Crystal	Space group	Case	Functional	Remark	Volume [Å³/atom]	expt.
Rh₃W	No. 139	-	r²SCAN	-	14.1	Rh3W (P63/mmc): volume 14.00 Å³/atom (diffraction)
MgSiO₃ (magnesium metasilicate)	No. 14	+2% biaxial strain parallel to (100)	HSE06	doubtful: the cell isn't fully relaxed	10.9	unstrained MgSiO3 (Pbca): volume 10.41 Å³/atom (diffraction)